DFT results

NbTiSe3Te (P3m1), +1.5% biaxial strain in the (0001) plane
functional: LDA (VWN)
density of states within about 0.2 eV of the Fermi energy: 0.880 states/eV per atom

Mn1 Te1 (P6₃/mmc), +3.6% biaxial strain in the (0001) plane
functional: DFT-PBEsol
remark: doubtful
density of states within about 0.2 eV of the Fermi energy: 0.136 states/eV per atom
E_strained − E_unstrained: 13.28 meV per atom

C2 N3 Nb4 Zr1 (R3m), +0.8% biaxial strain in the (0001) plane
functional: DFT-PBEsol
density of states within about 0.2 eV of the Fermi energy: 0.409 states/eV per atom
E_strained − E_unstrained: 2.049 meV per atom
mean in-plane normal stress in the tension-positive convention: 3.740 GPa

Bi2 Ga2 In1 P1 (I-4m2), on the lattice of InGa2PSb2
functional: SCAN
density of states within about 0.2 eV of the Fermi energy: 0.105 states/eV per atom

antiperovskite Sc3AlC (Pm-3m)
functional: DFT (LDA)
density of states within about 0.2 eV of the Fermi energy: 0.242 states/eV per atom
Hill shear modulus: 90.72 GPa
Hill Young's modulus E_H: 214.5 GPa
stiffness matrix element C11: 247.8 GPa
stiffness matrix element C12: 44.84 GPa
stiffness matrix element C44: 84.18 GPa

SnCdSe2 (P4/mmm), +2.4% uniaxial strain along [001], other dimensions held
functional: DFT-PBE
remark: doubtful: the differences between the cells may be largely numerical noise or rounding
density of states within about 0.2 eV of the Fermi energy: 0.206 states/eV per atom

Al1 Au1 Nd1 (P6₃/mmc)
functional: DFT-PBE
density of states within about 0.2 eV of the Fermi energy: 2.598 states/eV per atom
DOS spin polarization near E_F: 76.22 %
highest spin moment of any atom: 3.519 μB

SrFeSO2 (P4/mmm)
functional: DFT-r2SCAN
density of states within about 0.2 eV of the Fermi energy: 0.236 states/eV per atom
DOS spin polarization near E_F: -9.62 %
highest spin moment of any atom: 3.183 μB

In3 Ni2 (P-3m1)
functional: DFT-r2SCAN
density of states within about 0.2 eV of the Fermi energy: 0.345 states/eV per atom

Ge2 Pd1 Pt1 (Pmc2₁), +2% uniaxial strain along [001]
functional: DFT-PBEsol
density of states within about 0.2 eV of the Fermi energy: 0.271 states/eV per atom
E_strained − E_unstrained: 2.177 meV per atom
uniaxial stress (+ tensile, − compressive): 2.243 GPa

Ga2NAs (P3m1), +2.4% biaxial strain in the (0001) plane
functional: DFT-r2SCAN
density of states within about 0.2 eV of the Fermi energy: 0.115 states/eV per atom

Cd1 H4 Pb1 (P4/mmm)
functional: WC
density of states within about 0.2 eV of the Fermi energy: 0.135 states/eV per atom

rock-salt YSb (Fm-3m), at 4.5 GPa
functional: DFT-PBE
density of states within about 0.2 eV of the Fermi energy: 0.145 states/eV per atom

C1 N1 Ti2 (R-3m), +3% biaxial strain in the (0001) plane
functional: DFT-r2SCAN
density of states within about 0.2 eV of the Fermi energy: 0.313 states/eV per atom
mean carrier speed at the Fermi energy: 6.127 10⁵ m/s

N1 Ru1 Si1 Zr1 (R3m)
functional: WC
density of states within about 0.2 eV of the Fermi energy: 0.811 states/eV per atom
mean carrier speed at the Fermi energy: 2.206 10⁵ m/s

Fe1 Pt3 Si4 (R3)
functional: DFT-PBE
density of states within about 0.2 eV of the Fermi energy: 0.440 states/eV per atom

Ca2In3As3 (P4mm), -1% uniaxial strain along [110]
functional: DFT-PBEsol
density of states within about 0.2 eV of the Fermi energy: 0.281 states/eV per atom
E_strained − E_unstrained: 0.450 meV per atom
uniaxial stress (+ tensile, − compressive): -0.700 GPa

Mo1 Re1 S2 Se2 (P-6m2), -1% uniaxial strain along [1-100]
functional: r2SCAN+D3(BJ)
density of states within about 0.2 eV of the Fermi energy: 0.358 states/eV per atom

ScCu2 (I4/mmm)
functional: DFT-PBEsol
density of states within about 0.2 eV of the Fermi energy: 0.389 states/eV per atom
mean carrier speed at the Fermi energy: 5.001 10⁵ m/s
melting temperature: 1096 K
experimental value: melting point = 1263 K

Al1 Au1 Cl1 Sb1 (R3m), at 1.5 GPa
functional: AM05
density of states within about 0.2 eV of the Fermi energy: 0.352 states/eV per atom
mean carrier speed at the Fermi energy: 7.031 10⁵ m/s

Au2 Cl3 P3 Ta2 (Amm2)
functional: SCAN
density of states within about 0.2 eV of the Fermi energy: 0.358 states/eV per atom

Ti3Co3Ge2Si (P-6)
functional: optB88-vdW
density of states within about 0.2 eV of the Fermi energy: 0.809 states/eV per atom

Al1 Ti1 (P-6m2)
functional: DFT-PBE
density of states within about 0.2 eV of the Fermi energy: 1.285 states/eV per atom
mean carrier speed at the Fermi energy: 2.894 10⁵ m/s
Hill shear modulus: 36.05 GPa
Hill Young's modulus E_H: 97.12 GPa
stiffness matrix element C11: 129.2 GPa
stiffness matrix element C12: 103.9 GPa
experimental value: Al1 Ti1 (L1_0 (gamma), P4/mmm): Young's modulus = 176.9 GPa (polycrystal, 298 K, single-phase, composition off-stoichiometric, as extruded, tensile test); Al1 Ti1 (γ, P4/mmm): shear modulus = 75.7 GPa (298 K)

O4 Te2 Ti3 (P-3m1)
functional: PBE+D3(BJ)
density of states within about 0.2 eV of the Fermi energy: 0.538 states/eV per atom

Cr1 Mo1 N2 (P-3m1), +1% biaxial strain in the (10-10) plane, other dimensions held
functional: DFT-PBE
remark: doubtful
density of states within about 0.2 eV of the Fermi energy: 0.706 states/eV per atom
mean carrier speed at the Fermi energy: 4.236 10⁵ m/s
E_strained − E_unstrained: 4.766 meV per atom
mean in-plane normal stress in the tension-positive convention: 8.478 GPa

Sn3P2 (Pn-3m)
functional: DFT-PBEsol
remark: doubtful: the k-mesh, or the interpolation on it, may be too coarse
density of states within about 0.2 eV of the Fermi energy: 0.307 states/eV per atom

beta-Co, -1% uniaxial strain along [110]
functional: optB88-vdW
density of states within about 0.2 eV of the Fermi energy: 1.141 states/eV per atom
mean carrier speed at the Fermi energy: 3.717 10⁵ m/s
DOS spin polarization near E_F: -72.74 %
highest spin moment of any atom: 1.591 μB
experimental value: Co (cubic close-packed (fcc), nanocrystalline, Fm-3m): ordered moment = 1.8 μB (film, 21.6 nm, for Co, 300 K, SQUID magnetometry)

Cu1 Li1 Si1 (P-62m)
functional: DFT-PBE
density of states within about 0.2 eV of the Fermi energy: 0.329 states/eV per atom

Al2 Nb1 Ru4 Ti1 (R-3m), +1% biaxial strain in the (0001) plane, other dimensions held
functional: r2SCAN+rVV10
density of states within about 0.2 eV of the Fermi energy: 0.550 states/eV per atom

Cl3 Mn2 N3 Sc2 (P-6m2)
functional: DFT-PBE
density of states within about 0.2 eV of the Fermi energy: 0.188 states/eV per atom
DOS spin polarization near E_F: 69.38 %
highest spin moment of any atom: 3.456 μB

Al1 Fe1 La2 O6 (P4/mmm), at 5 GPa
functional: DFT-r2SCAN
density of states within about 0.2 eV of the Fermi energy: 0.235 states/eV per atom
DOS spin polarization near E_F: -50.41 %

SnZrTe4, sheet
functional: DFT-PBE
density of states within about 0.2 eV of the Fermi energy: 0.345 states/eV per atom